Formula	Space group	expt.	Theory	Result
tetragonal Fe4RuIr5	P4/mmm, No. 123	-	r2SCAN	resistivity–mean free path product along the worst axis 23.8 ×10⁻¹⁶ Ω m²
monoclinic BaSnP2	C2/c, No. 15	-	r²SCAN+rVV10	average Bader volume of Ba 28.1 Å^3; average Bader volume of Sn 21.7 Å^3; average Bader volume of P 32.9 Å^3
tetragonal IrPd4Pt15	P4/mmm, No. 123	-	r2SCAN	magnetic polarization J 0.15 T; spin polarization at the Fermi level -8 %
rhombohedral BaPd2Au	R-3m, No. 166	-	r2SCAN	average Bader volume of Ba 28.0 Å^3; average Bader volume of Pd 22.1 Å^3; average Bader volume of Au 26.6 Å^3
alpha-LiGaO2	-	LiGaO2 (Pna21): field gradient asymmetry = 0.37 (for Ga, by solid-state NMR, on a powder)	r2SCAN	Li-site Vzz 0.041 ×10²¹ V/m²; η of the EFG at Li 0.00; magnitude of CQ(Li) 0.040 MHz; highest zero-field quadrupole resonance frequency of the Li nuclei 0.020 MHz; Ga-site Vzz 1.60 ×10²¹ V/m²; η of the EFG at Ga 0.00
monoclinic AuGe(PO4)2	C2/m, No. 12	-	r2SCAN	average volume per atom 12.0 Å3/atom
monoclinic Nb3Pt4Al2	C2/m, No. 12	-	r2SCAN	single-crystal elastic constant C46 -22.8 GPa
monoclinic C4H6CuO6	P2_1/c, No. 14	-	r²SCAN+rVV10	3d-projected electron count per Cu site in the occupied bands 9.2; copper 3d band centre (filled states only, valence band top at zero) -1.80 eV; 1s-projected electron count per H site in the occupied bands 0.5; hydrogen 1s band centre (filled states only, valence band top at zero) -5.73 eV; 2p-projected electron count per C site in the occupied bands 2.2; carbon 2p band centre (filled states only, valence band top at zero) -5.89 eV
Hf4Nb2In3C3	C2/c	-	r2SCAN	mean Bader charge on hafnium atoms 1.62 e; mean Bader charge on niobium atoms 1.20 e; mean Bader charge on indium atoms -0.81 e; mean Bader charge on carbon atoms -2.15 e
monoclinic K3PdIn2O6	C2/m, No. 12	-	r2SCAN	electron DOS effective mass 18 m_e; CB effective density of states at 300 K 2e+21 per cm³; energy difference from the first conduction band to the next with the same spin 0.03 eV; hole eff. mass 12 m_e; hole density-of-states effective mass 11 m_e; effective density of states in the valence band at 300 K 8.8e+20 per cm³
hexagonal Sc3Rh3Ge2As	P-62m, No. 189	-	r2SCAN	average volume per atom 16.4 Å3/atom
monoclinic V2W3Mo2	C2/m, No. 12	-	r2SCAN	3d-projected electron count per V site in the occupied bands 3.9; V 3d-band center vs. EF (occupied states) -1.67 eV; 5d-projected electron count per W site in the occupied bands 4.9; W 5d-band center vs. EF (occupied states) -2.80 eV; 4d-projected electron count per Mo site in the occupied bands 5.3; Mo 4d-band center vs. EF (occupied states) -2.51 eV